{"formula": "CH7N7O4", "sg": "Pc", "case": "at 4 GPa", "xc": "EV93", "remark": "doubtful", "m_h* (harmonic average over directions) [mₑ]": 5.476}
{"formula": "S4 Si1 Sr2", "sg": "P2_1/m, no. 11", "xc": "DFT-HSE06", "remark": "doubtful", "m_h* (harmonic average over directions) [mₑ]": 0.914}
{"formula": "Hf2Sn3S4Se6", "sg": "P3m1", "case": "-0.75% biaxial strain in the (0001) plane", "xc": "r2SCAN+D3(BJ)", "m_h* (harmonic average over directions) [mₑ]": 0.292, "total energy per atom referenced to zero strain [meV atom⁻¹]": 1.408, "average in-plane stress (tensile positive) [GPa]": -1.175}
{"formula": "F5 Rb1", "sg": "I4_1/amd, no. 141", "xc": "DFT-PBEsol", "m_h* (harmonic average over directions) [mₑ]": 0.812}
{"formula": "B3 In1 N4", "sg": "Amm2, no. 38", "case": "biaxial ε_∥ = +1.5%, (010) plane", "xc": "TPSS", "m_h* (harmonic average over directions) [mₑ]": 0.484, "total energy per atom referenced to zero strain [meV atom⁻¹]": 6.323, "average in-plane stress (tensile positive) [GPa]": 6.996}
{"formula": "Bi2 Li2 O4 Se2 Zr1", "sg": "I4/mmm, no. 139", "xc": "r2SCAN+D3(BJ)", "m_h* (harmonic average over directions) [mₑ]": 0.663}
{"formula": "C22H12S4", "sg": "P-1, no. 2", "case": "P = 3 GPa", "xc": "MS0", "remark": "doubtful", "m_h* (harmonic average over directions) [mₑ]": 3.101}
{"formula": "TlMgSbBr6", "sg": "P-31c", "xc": "SCAN+rVV10", "m_h* (harmonic average over directions) [mₑ]": 0.889, "energy per atom referenced to the P312 atomic arrangement [meV atom⁻¹]": 0.027}
{"formula": "Al2 As3 Ga2 P1", "sg": "P3m1, no. 156", "case": "uniaxial strain ε = +2% along [0001]", "xc": "DFT-r2SCAN", "m_h* (harmonic average over directions) [mₑ]": 0.223, "total energy per atom referenced to zero strain [meV atom⁻¹]": 4.277, "σ (uniaxial, tension positive) [GPa]": 3.066}
{"formula": "4H-ZnS", "case": "+1.8% [0001]/[1-100] shear strain", "xc": "vdW-DF2", "m_h* (harmonic average over directions) [mₑ]": 0.381, "total energy per atom referenced to zero strain [meV atom⁻¹]": 0.571, "τ [GPa]": 0.462, "observed": "unstrained ZnS (phase not stated): hole mass = 0.57 m_e (average weighted mass)"}
{"formula": "C1 O1 S1", "sg": "R3m, no. 160", "case": "ε_biax = +2% in the (10-10) plane, all other strains zero", "xc": "rev-vdW-DF2", "remark": "doubtful", "m_h* (harmonic average over directions) [mₑ]": 3.759}
{"formula": "NaCu2VS4", "sg": "P-42m", "case": "+2.4% uniaxial strain along [110]", "xc": "TM", "remark": "doubtful", "m_h* (harmonic average over directions) [mₑ]": 0.858}
{"formula": "Br6 C2 Se1", "sg": "P2_1/m, no. 11", "case": "P = 3 GPa", "xc": "rev-vdW-DF2", "m_h* (harmonic average over directions) [mₑ]": 0.531}
{"formula": "S2 Sn1", "case": "sheet, +1.2% in-plane biaxial strain", "xc": "GLLB-SC", "m_h* (harmonic average over directions) [mₑ]": 0.530}
{"formula": "O7 Si2 Y2", "sg": "P2_1/m, no. 11", "case": "+2.25% [001]/[010] shear strain", "xc": "DFT-r2SCAN", "remark": "doubtful", "m_h* (harmonic average over directions) [mₑ]": 4.501}
{"formula": "CsPbBr3", "sg": "P4/mbm", "case": "-3% uniaxial strain along [001], other dimensions held", "xc": "TASK", "m_h* (harmonic average over directions) [mₑ]": 0.246, "observed": "unstrained CsPbBr3 (Pnma): hole mass = 0.26 m_e (angle-resolved photoelectron spectroscopy)"}